Calculated properties

According to r2SCAN meta-GGA, rhombohedral MoTi3N4 [#166] has a length of lattice vector a of 2.994 angstrom, a lattice parameter c of 29.84 angstrom, a density of 6.354 g cm⁻³, an average nearest-neighbor distance ⟨d_NN⟩ of 2.116 angstrom, a shortest bond length from Ti to its first coordination sphere of 2.098 angstrom and a largest Ti–ligand distance in the first coordination shell of 2.125 angstrom.

At the r2SCAN meta-GGA level, M'-type lutetium orthotantalate (under biaxial strain of +0.75% in the (010) plane) shows a length of lattice vector a of 5.106 angstrom, a unit cell dimension b of 5.380 angstrom, a lattice parameter c of 5.290 angstrom, a density of 9.652 g cm⁻³, an average nearest-neighbor distance ⟨d_NN⟩ of 1.977 angstrom and a shortest bond length from O to its first coordination sphere of 1.877 angstrom. Experiment gives LuTaO4 (M'-type fergusonite, P2/a, P2/c) a = 5.237, b = 5.424, c = 5.058 Å (ceramic, P2/a setting, powder XRD, on the paper's own axes). Experiment gives unstrained LuTaO4 (phase not stated) a density of 9.75 g/cm³.

At the DFT (PBEsol) level, hexagonal TiCr2AlC2 (chromium titanium aluminium carbide) [#194] (uniaxially strained by +1% along [0001]) shows a length of lattice vector a of 2.873 angstrom, a lattice parameter c of 17.85 angstrom, a density of 5.279 g cm⁻³, an average nearest-neighbor distance ⟨d_NN⟩ of 2.100 angstrom, a shortest bond length from C to its first coordination sphere of 1.946 angstrom and a largest C–ligand distance in the first coordination shell of 2.128 angstrom. Measurements on unstrained TiCr2AlC2 (P63/mmc) find a density of 5.04 g/cm³ (ceramic). Measurements on unstrained TiCr2AlC2 (P63/mmc) find a = 2.926, c = 17.867 Å (295 K, powder X-ray diffraction).

According to HSE06 hybrid DFT, tetragonal ordered Hg0.6Zn0.4S [#119] (uniaxially strained by +0.5% along [001]) has a length of lattice vector a of 4.014 angstrom, a lattice parameter c of 29.11 angstrom, a density of 6.322 g cm⁻³, an average nearest-neighbor distance ⟨d_NN⟩ of 2.446 angstrom, a shortest bond length from S to its first coordination sphere of 2.375 angstrom and a largest S–ligand distance in the first coordination shell of 2.555 angstrom.

According to r2SCAN meta-GGA, RbRuS2 [C2/c] (at 1.5 GPa) has a length of lattice vector a of 7.026 angstrom, a unit cell dimension b of 11.23 angstrom, a lattice parameter c of 5.448 angstrom, a density of 4.207 g cm⁻³, an average nearest-neighbor distance ⟨d_NN⟩ of 2.513 angstrom and a shortest bond length from Rb to its first coordination sphere of 3.333 angstrom.

At the r2SCAN+D3(BJ) level, Ti2Re2S7Se [P3m1] (at 2 GPa) shows a length of lattice vector a of 3.279 angstrom, a lattice parameter c of 23.21 angstrom, a density of 5.927 g cm⁻³, an average nearest-neighbor distance ⟨d_NN⟩ of 2.407 angstrom and a ⟨d⟩ from the Ti site to its 6 NNs of 2.414 angstrom.

At the HSE06+D3 level, monoclinic C6HI2N3O6 [#5] (at 1.5 GPa) shows a length of lattice vector a of 10.33 angstrom, a unit cell dimension b of 8.020 angstrom, a lattice parameter c of 6.278 angstrom, a density of 3.027 g cm⁻³, an average nearest-neighbor distance ⟨d_NN⟩ of 1.344 angstrom and an average I-site bond length (first coordination sphere) of 2.066 angstrom.

At the r2SCAN meta-GGA level, orthorhombic ordered Sc3Al0.5Ga0.5O [#69] shows a length of lattice vector a of 6.566 angstrom, a unit cell dimension b of 8.470 angstrom, a lattice parameter c of 12.20 angstrom, a density of 3.900 g cm⁻³, an average nearest-neighbor distance ⟨d_NN⟩ of 2.355 angstrom and a shortest bond length from Ga to its first coordination sphere of 3.034 angstrom.

At the r2SCAN meta-GGA level, TaWIr3Co3 [Amm2] (at 10 GPa) shows a length of lattice vector a of 4.273 angstrom, a unit cell dimension b of 5.348 angstrom, a lattice parameter c of 9.106 angstrom, a density of 17.85 g cm⁻³, an average nearest-neighbor distance ⟨d_NN⟩ of 2.572 angstrom and a shortest bond length from W to its first coordination sphere of 2.544 angstrom.

At the r2SCAN meta-GGA level, hexagonal Mg3PN3 [#194] shows a length of lattice vector a of 3.519 angstrom, a lattice parameter c of 16.88 angstrom, a density of 2.675 g cm⁻³, an average nearest-neighbor distance ⟨d_NN⟩ of 1.864 angstrom, a shortest bond length from N to its first coordination sphere of 1.629 angstrom and a largest N–ligand distance in the first coordination shell of 2.049 angstrom.

According to HSE06+D3, HfSe3 [P21/m] (-1.5% uniaxial strain along [010]) has a length of lattice vector a of 5.379 angstrom, a unit cell dimension b of 3.654 angstrom, a lattice parameter c of 9.644 angstrom, a density of 7.338 g cm⁻³, an average nearest-neighbor distance ⟨d_NN⟩ of 2.516 angstrom and a shortest bond length from Se to its first coordination sphere of 2.345 angstrom. As measured, HfSe3 (P21/m) has a = 5.379 Å (295 K, powder X-ray diffraction, on the paper's own axes).

At the r2SCAN meta-GGA level, rhombohedral AlAu6 [#148] (at 20 GPa) shows a length of lattice vector a of 11.60 angstrom, a lattice parameter c of 2.812 angstrom, a density of 18.39 g cm⁻³, an average nearest-neighbor distance ⟨d_NN⟩ of 2.567 angstrom, a shortest bond length from Au to its first coordination sphere of 2.567 angstrom and a largest Au–ligand distance in the first coordination shell of 2.896 angstrom.

At the r2SCAN+D3(BJ) level, orthorhombic VTe3 [#63] (at 1 GPa) shows a length of lattice vector a of 3.514 angstrom, a unit cell dimension b of 13.00 angstrom, a lattice parameter c of 8.416 angstrom, a density of 7.491 g cm⁻³, an average nearest-neighbor distance ⟨d_NN⟩ of 2.723 angstrom and a shortest bond length from V to its first coordination sphere of 2.675 angstrom.

According to r2SCAN meta-GGA, orthorhombic GaAlNiY [#36] has a length of lattice vector a of 4.026 angstrom, a unit cell dimension b of 10.27 angstrom, a lattice parameter c of 6.740 angstrom, a density of 5.821 g cm⁻³ and an average nearest-neighbor distance ⟨d_NN⟩ of 2.545 angstrom.

According to r2SCAN meta-GGA, CoCuIn [I4mm] (at 8 GPa) has a length of lattice vector a of 2.990 angstrom, a lattice parameter c of 8.842 angstrom, a density of 9.970 g cm⁻³ and an average nearest-neighbor distance ⟨d_NN⟩ of 2.512 angstrom.

At the r2SCAN meta-GGA level, rhombohedral CuPtCo3 [#160] (at 10 GPa) shows a length of lattice vector a of 2.561 angstrom, a lattice parameter c of 30.79 angstrom, a density of 12.40 g cm⁻³, an average nearest-neighbor distance ⟨d_NN⟩ of 2.461 angstrom, a shortest bond length from Cu to its first coordination sphere of 2.490 angstrom and a largest Cu–ligand distance in the first coordination shell of 2.561 angstrom.

At the r2SCAN meta-GGA level, Pd8Te [I4/mmm] (+1.5% uniaxial strain along [110]) shows a length of lattice vector a of 8.341 angstrom, a lattice parameter c of 4.049 angstrom, a density of 11.54 g cm⁻³, an average nearest-neighbor distance ⟨d_NN⟩ of 2.765 angstrom, a shortest bond length from Pd to its first coordination sphere of 2.759 angstrom and a largest Pd–ligand distance in the first coordination shell of 2.865 angstrom.

At the r2SCAN meta-GGA level, stannite SnCdCu2Te4 (under biaxial strain of +2.4% in the (110) plane) shows a length of lattice vector a of 6.276 angstrom, a lattice parameter c of 12.67 angstrom, a density of 5.784 g cm⁻³, an average nearest-neighbor distance ⟨d_NN⟩ of 2.667 angstrom, a shortest bond length from Te to its first coordination sphere of 2.601 angstrom and a largest Te–ligand distance in the first coordination shell of 2.880 angstrom. Measurements on unstrained SnCdCu2Te4 (tetragonal, I-42m) find a = 6.196 Å and a density of 6.1318 g/cm³ (calculated from lattice parameters, X-ray diffraction).

According to HSE06+D3, Ga6TeSe2S3 [P3m1] has a length of lattice vector a of 3.727 angstrom, a lattice parameter c of 24.32 angstrom, a density of 4.541 g cm⁻³, an average nearest-neighbor distance ⟨d_NN⟩ of 2.418 angstrom, a shortest bond length from Te to its first coordination sphere of 2.576 angstrom and a largest Te–ligand distance in the first coordination shell of 2.576 angstrom.

At the DFT (PBEsol) level, orthorhombic Au5Cr3 [#65] (under biaxial strain of +3% in the (001) plane) (remark: not the ground state) shows a length of lattice vector a of 7.436 angstrom, a unit cell dimension b of 8.697 angstrom, a lattice parameter c of 4.122 angstrom, a density of 14.21 g cm⁻³, an average nearest-neighbor distance ⟨d_NN⟩ of 2.746 angstrom and a shortest bond length from Cr to its first coordination sphere of 2.665 angstrom.

According to DFT (PBEsol), UPSe [P4/nmm] has a length of lattice vector a of 3.822 angstrom, a lattice parameter c of 8.090 angstrom, a density of 9.779 g cm⁻³ and an average nearest-neighbor distance ⟨d_NN⟩ of 2.790 angstrom. Measurements on it find a = 3.951, c = 8.185 Å (diffraction).

At the r2SCAN meta-GGA level, orthorhombic AlW5Ti6 [#71] (uniaxially strained by +3% along [100]) shows a length of lattice vector a of 4.683 angstrom, a unit cell dimension b of 6.245 angstrom, a lattice parameter c of 13.28 angstrom, a density of 10.54 g cm⁻³, an average nearest-neighbor distance ⟨d_NN⟩ of 2.660 angstrom and a shortest bond length from Al to its first coordination sphere of 2.795 angstrom.

At the DFT (PBEsol) level, tetragonal Pd6CoFe [#123] (under biaxial strain of -1.5% in the (001) plane) shows a length of lattice vector a of 3.752 angstrom, a lattice parameter c of 7.780 angstrom, a density of 11.42 g cm⁻³, an average nearest-neighbor distance ⟨d_NN⟩ of 2.653 angstrom, a shortest bond length from Co to its first coordination sphere of 2.653 angstrom and a largest Co–ligand distance in the first coordination shell of 2.699 angstrom.

According to r2SCAN meta-GGA, FeB-type zirconium monogermanide has a length of lattice vector a of 7.099 angstrom, a unit cell dimension b of 3.914 angstrom, a lattice parameter c of 5.410 angstrom, a density of 7.240 g cm⁻³, an average nearest-neighbor distance ⟨d_NN⟩ of 2.697 angstrom and a shortest bond length from Ge to its first coordination sphere of 2.649 angstrom.

At the HSE06 hybrid DFT level, tetragonal ordered CaSrSi0.5Ge0.5 [#115] (at 1.5 GPa) shows a length of lattice vector a of 5.183 angstrom, a lattice parameter c of 7.321 angstrom, a density of 3.007 g cm⁻³, an average nearest-neighbor distance ⟨d_NN⟩ of 3.170 angstrom, a shortest bond length from Ca to its first coordination sphere of 3.168 angstrom and a largest Ca–ligand distance in the first coordination shell of 3.177 angstrom.

According to HSE06 hybrid DFT, orthorhombic HgMgCd4Se4Te2 [#25] has a length of lattice vector a of 4.437 angstrom, a unit cell dimension b of 4.443 angstrom, a lattice parameter c of 18.68 angstrom, a density of 5.616 g cm⁻³, an average nearest-neighbor distance ⟨d_NN⟩ of 2.684 angstrom and a shortest bond length from Cd to its first coordination sphere of 2.672 angstrom.

According to r2SCAN meta-GGA, monoclinic ordered W0.25Mo0.75N [#12] (uniaxially strained by +2% along [001]) has a length of lattice vector a of 12.39 angstrom, a unit cell dimension b of 2.840 angstrom, a lattice parameter c of 5.049 angstrom, a density of 10.78 g cm⁻³, an average nearest-neighbor distance ⟨d_NN⟩ of 2.164 angstrom and a shortest bond length from N to its first coordination sphere of 2.150 angstrom.

According to DFT (PBEsol), UFeS3 [Cmcm] (+1.6% uniaxial strain along [001]) has a length of lattice vector a of 3.620 angstrom, a unit cell dimension b of 10.23 angstrom, a lattice parameter c of 8.568 angstrom, a density of 8.167 g cm⁻³, an average nearest-neighbor distance ⟨d_NN⟩ of 2.372 angstrom and a shortest bond length from Fe to its first coordination sphere of 2.277 angstrom.

According to HSE06 hybrid DFT, Pb3O4 [Pbam] has a length of lattice vector a of 7.143 angstrom, a unit cell dimension b of 9.945 angstrom, a lattice parameter c of 3.438 angstrom, a density of 9.322 g cm⁻³, an average nearest-neighbor distance ⟨d_NN⟩ of 2.204 angstrom and a shortest bond length from Pb to its first coordination sphere of 2.143 angstrom. Experiment gives Pb3O4 (P42/mbc) a density of 9.05 g/cm³ (powder).

According to r2SCAN meta-GGA, tetragonal SnFeLa3 [#99] has a length of lattice vector a of 5.263 angstrom, a lattice parameter c of 5.200 angstrom, a density of 6.818 g cm⁻³ and an average nearest-neighbor distance ⟨d_NN⟩ of 2.720 angstrom.

At the r2SCAN meta-GGA level, hexagonal ZnAg4Sr [#187] (under biaxial strain of +1% in the (0001) plane) shows a length of lattice vector a of 5.821 angstrom, a lattice parameter c of 4.365 angstrom, a density of 7.576 g cm⁻³, an average nearest-neighbor distance ⟨d_NN⟩ of 2.845 angstrom, a shortest bond length from Zn to its first coordination sphere of 2.734 angstrom and a largest Zn–ligand distance in the first coordination shell of 2.734 angstrom.

At the r2SCAN meta-GGA level, monoclinic NiPd2PtGe4 [#6] (uniaxially strained by +4.5% along [001]) shows a length of lattice vector a of 5.590 angstrom, a unit cell dimension b of 3.532 angstrom, a lattice parameter c of 6.397 angstrom, a density of 9.955 g cm⁻³, an average nearest-neighbor distance ⟨d_NN⟩ of 2.455 angstrom and a shortest bond length from Ge to its first coordination sphere of 2.426 angstrom.